{"compound": "tetragonal ordered Sr0.5Ca0.5TiO3", "space_group": "No. 123", "method": "DFT (r2SCAN)", "ρ_calc [g/cm³]": 4.542, "mean distance to the closest neighbouring atom [Å]": 2.092, "lattice parameter a [Å]": 3.880, "c-axis length [Å]": 7.757, "mean distance between the titanium site and the 6 closest atoms [Å]": 1.940}
{"compound": "orthorhombic WHf3Si4", "space_group": "No. 25", "method": "DFT (PBE)", "ρ_calc [g/cm³]": 10.05, "mean distance to the closest neighbouring atom [Å]": 2.682, "lattice parameter a [Å]": 3.160, "cell length b [Å]": 8.370, "c-axis length [Å]": 5.196, "mean distance between the hafnium site and the 12 closest atoms [Å]": 2.935}
{"compound": "cubic cobalt diantimonide (CoSb2)", "space_group": "No. 205", "method": "DFT (PBE)", "ρ_calc [g/cm³]": 8.175, "mean distance to the closest neighbouring atom [Å]": 2.581, "lattice parameter a [Å]": 6.264, "shortest distance between cobalt and a neighbouring atom [Å]": 2.581, "measured": "CoSb2 (arsenopyrite, P21/c): density = 8.37 g/cm³ (298 K)"}
{"compound": "tetragonal BaNi2PbSi", "space_group": "No. 107", "method": "DFT (PBE)", "ρ_calc [g/cm³]": 7.191, "mean distance to the closest neighbouring atom [Å]": 2.577, "lattice parameter a [Å]": 4.319, "c-axis length [Å]": 12.13, "mean distance between the lead site and the 4 closest atoms [Å]": 2.628}
{"compound": "cubic BaSrNiAsO6", "space_group": "No. 216", "system": "under uniaxial strain of +1% in the [001] direction", "method": "DFT (PBEsol)", "ρ_calc [g/cm³]": 6.494, "mean distance to the closest neighbouring atom [Å]": 2.068, "smallest first-neighbour distance of nickel [Å]": 1.967, "longest Ni–X distance (X = first-shell neighbor) [Å]": 2.005, "average transverse strain [%]": -0.284}
{"compound": "SbNiO3", "space_group": "R3", "method": "DFT (PBE)", "ρ_calc [g/cm³]": 6.332, "mean distance to the closest neighbouring atom [Å]": 2.059, "lattice parameter a [Å]": 5.333, "mean distance between the nickel site and the 3 closest atoms [Å]": 2.065}
{"compound": "cubic scandium mononitride", "system": "under uniaxial strain of -2.4% in the [110] direction", "method": "DFT (PBEsol)", "ρ_calc [g/cm³]": 4.464, "mean distance to the closest neighbouring atom [Å]": 2.211, "smallest first-neighbour distance of scandium [Å]": 2.211, "longest Sc–X distance (X = first-shell neighbor) [Å]": 2.244, "average transverse strain [%]": 0.466, "measured": "unstrained ScN (cubic, Fm-3m): density = 4.21 g/cm³ (theoretical density)"}
{"compound": "cubic Pb2TiReO6", "space_group": "No. 225", "method": "DFT (PBEsol)", "ρ_calc [g/cm³]": 10.13, "mean distance to the closest neighbouring atom [Å]": 2.126, "lattice parameter a [Å]": 7.874, "mean distance between the lead site and the 12 closest atoms [Å]": 2.784}
{"compound": "monoclinic ordered Ga0.4Al0.6P", "space_group": "No. 5", "method": "DFT (PBEsol)", "ρ_calc [g/cm³]": 3.064, "mean distance to the closest neighbouring atom [Å]": 2.362, "lattice parameter a [Å]": 12.21, "cell length b [Å]": 5.459, "c-axis length [Å]": 8.630, "interaxial angle β in the conventional cell [°]": 135.0}
{"compound": "orthorhombic hafnium germanate (HfGeO4)", "space_group": "No. 59", "method": "DFT (PBEsol)", "ρ_calc [g/cm³]": 8.409, "mean distance to the closest neighbouring atom [Å]": 1.937, "lattice parameter a [Å]": 3.338, "cell length b [Å]": 3.494, "c-axis length [Å]": 10.67, "mean distance between the germanium site and the 4 closest atoms [Å]": 1.906}
{"compound": "rhombohedral PbSiBiSb", "space_group": "No. 160", "method": "rev-vdW-DF2", "ρ_calc [g/cm³]": 7.474, "mean distance to the closest neighbouring atom [Å]": 2.752, "lattice parameter a [Å]": 3.782, "c-axis length [Å]": 30.46, "mean radius of the first coordination shell around the bismuth site [Å]": 2.737}
{"compound": "A7 antimony", "method": "DFT (PBEsol)", "ρ_calc [g/cm³]": 6.782, "mean distance to the closest neighbouring atom [Å]": 2.933, "lattice parameter a [Å]": 4.324, "c-axis length [Å]": 11.04, "mean distance between the antimony site and the 6 closest atoms [Å]": 3.111, "measured": "density = 6.68 g/cm³ (grey, 293 K), a = 4.307, c = 11.273 Å (rhombohedral, hexagonal axes)"}
{"compound": "Pt8GeSi7", "space_group": "Pm", "method": "DFT (PBE)", "ρ_calc [g/cm³]": 12.19, "mean distance to the closest neighbouring atom [Å]": 2.441, "lattice parameter a [Å]": 5.681, "cell length b [Å]": 3.638, "c-axis length [Å]": 12.06, "interaxial angle β in the conventional cell [°]": 90.06}
{"compound": "cubic LiZn", "space_group": "No. 221", "method": "DFT (PBEsol)", "ρ_calc [g/cm³]": 4.257, "lattice parameter a [Å]": 3.044}
{"compound": "tetragonal ZrNbN2", "space_group": "No. 141", "method": "DFT (LDA)", "ρ_calc [g/cm³]": 8.040, "mean distance to the closest neighbouring atom [Å]": 2.207, "lattice parameter a [Å]": 4.445, "c-axis length [Å]": 8.868, "shortest distance between niobium and a neighbouring atom [Å]": 2.201}
{"compound": "lutetium hafnate pyrochlore", "method": "DFT (PBEsol)", "ρ_calc [g/cm³]": 9.884, "mean distance to the closest neighbouring atom [Å]": 2.106, "lattice parameter a [Å]": 10.32, "mean distance between the hafnium site and the 6 closest atoms [Å]": 2.058, "measured": "Lu2Hf2O7 (defect-fluorite, Fm-3m): density = 9.95 g/cm³"}
{"compound": "calcite-type ferric borate", "method": "DFT (PBE)", "remark": "not the ground state", "ρ_calc [g/cm³]": 4.075, "mean distance to the closest neighbouring atom [Å]": 1.521, "lattice parameter a [Å]": 4.690, "c-axis length [Å]": 14.71, "mean distance between the iron site and the 6 closest atoms [Å]": 2.063, "measured": "density = 4.28 g/cm³ (trigonal, 298 K, X-ray density), a = 4.628, c = 14.488 Å (calcite type, 298 K, X-ray powder diffraction)"}
{"compound": "monoclinic Hf5P5O2", "space_group": "No. 12", "method": "DFT (PBE)", "ρ_calc [g/cm³]": 8.936, "mean distance to the closest neighbouring atom [Å]": 2.359, "lattice parameter a [Å]": 11.56, "cell length b [Å]": 3.540, "c-axis length [Å]": 10.23, "interaxial angle β in the conventional cell [°]": 106.6}
{"compound": "CrFeAs", "space_group": "P-62m", "method": "DFT (PBE)", "remark": "not the ground state", "ρ_calc [g/cm³]": 7.806, "mean distance to the closest neighbouring atom [Å]": 2.391, "lattice parameter a [Å]": 6.058, "c-axis length [Å]": 3.670, "mean distance between the iron site and the 4 closest atoms [Å]": 2.347, "measured": "a = 6.096, c = 3.651 Å"}
{"compound": "Na2LiNbO4", "space_group": "P-6m2", "method": "DFT (PBE)", "ρ_calc [g/cm³]": 3.355, "mean distance to the closest neighbouring atom [Å]": 2.048, "lattice parameter a [Å]": 3.514, "c-axis length [Å]": 9.707, "mean distance between the lithium site and the 3 closest atoms [Å]": 2.029}
{"compound": "monoclinic W3ReS2Se6", "space_group": "No. 6", "method": "PBE+D3(BJ)", "ρ_calc [g/cm³]": 9.187, "mean distance to the closest neighbouring atom [Å]": 2.481, "lattice parameter a [Å]": 5.624, "cell length b [Å]": 3.244, "c-axis length [Å]": 12.64, "interaxial angle β in the conventional cell [°]": 90.16}
{"compound": "WSnTe4", "space_group": "P3m1", "method": "r2SCAN+rVV10", "ρ_calc [g/cm³]": 7.651, "mean distance to the closest neighbouring atom [Å]": 2.835, "lattice parameter a [Å]": 3.856, "c-axis length [Å]": 13.70, "mean distance between the tellurium site and the 3 closest atoms [Å]": 2.835}
{"compound": "rock-salt niobium(IV) carbide", "method": "DFT (PBE)", "ρ_calc [g/cm³]": 7.731, "mean distance to the closest neighbouring atom [Å]": 2.242, "lattice parameter a [Å]": 4.484, "mean distance between the niobium site and the 6 closest atoms [Å]": 2.242, "measured": "density = 7.82 g/cm³ (cubic, theoretical (fully dense)), a = 4.47 Å (fcc, 298 K)"}
{"compound": "trigonal HfZrTiN3", "space_group": "No. 156", "method": "DFT (PBEsol)", "ρ_calc [g/cm³]": 9.176, "mean distance to the closest neighbouring atom [Å]": 2.191, "lattice parameter a [Å]": 3.136, "c-axis length [Å]": 7.640, "mean distance between the titanium site and the 6 closest atoms [Å]": 2.162}
{"compound": "rhombohedral ordered CuCl0.5I0.5", "space_group": "No. 166", "method": "DFT (PBE)", "ρ_calc [g/cm³]": 5.861, "mean distance to the closest neighbouring atom [Å]": 2.716, "lattice parameter a [Å]": 3.918, "c-axis length [Å]": 18.51, "mean distance between the copper site and the 6 closest atoms [Å]": 2.739}
{"compound": "tetragonal TiWN2", "space_group": "No. 123", "method": "DFT (PBEsol)", "ρ_calc [g/cm³]": 11.18, "mean distance to the closest neighbouring atom [Å]": 2.121, "lattice parameter a [Å]": 3.015, "c-axis length [Å]": 4.242, "mean distance between the titanium site and the 6 closest atoms [Å]": 2.128}
{"compound": "tetragonal TiNbO4", "space_group": "No. 115", "method": "DFT (LDA)", "ρ_calc [g/cm³]": 5.823, "mean distance to the closest neighbouring atom [Å]": 1.958, "lattice parameter a [Å]": 3.427, "c-axis length [Å]": 4.972, "mean distance between the titanium site and the 4 closest atoms [Å]": 1.959}
{"compound": "zinc-blende aluminium phosphide", "system": "under uniaxial strain of +2.4% in the [110] direction", "method": "DFT (PBE)", "ρ_calc [g/cm³]": 2.279, "mean distance to the closest neighbouring atom [Å]": 2.385, "smallest first-neighbour distance of aluminum [Å]": 2.385, "longest Al–X distance (X = first-shell neighbor) [Å]": 2.403, "average transverse strain [%]": -0.605, "measured": "unstrained AlP (sphalerite, F-43m): density = 2.36 g/cm³ (X-ray density)"}
{"compound": "ReSSe", "space_group": "P-3m1", "method": "PBE+D3(BJ)", "ρ_calc [g/cm³]": 9.182, "mean distance to the closest neighbouring atom [Å]": 2.434, "lattice parameter a [Å]": 3.156, "c-axis length [Å]": 12.46, "mean distance between the rhenium site and the 6 closest atoms [Å]": 2.471}
{"compound": "SnPb2Ge3", "space_group": "I-4m2", "method": "DFT (PBEsol)", "ρ_calc [g/cm³]": 6.802, "mean distance to the closest neighbouring atom [Å]": 2.697, "lattice parameter a [Å]": 4.414, "c-axis length [Å]": 18.82, "mean distance between the lead site and the 4 closest atoms [Å]": 2.726}
{"compound": "rhombohedral Ta4VC5", "space_group": "No. 166", "method": "DFT (PBEsol)", "ρ_calc [g/cm³]": 13.13, "mean distance to the closest neighbouring atom [Å]": 2.183, "lattice parameter a [Å]": 3.111, "c-axis length [Å]": 37.79, "mean distance between the vanadium site and the 6 closest atoms [Å]": 2.129}
{"compound": "GaB5N4P2", "space_group": "Amm2", "method": "PBE+D3(BJ)", "ρ_calc [g/cm³]": 2.787, "mean distance to the closest neighbouring atom [Å]": 1.561, "lattice parameter a [Å]": 6.728, "cell length b [Å]": 2.825, "c-axis length [Å]": 15.15, "mean distance between the gallium site and the 3 closest atoms [Å]": 1.759}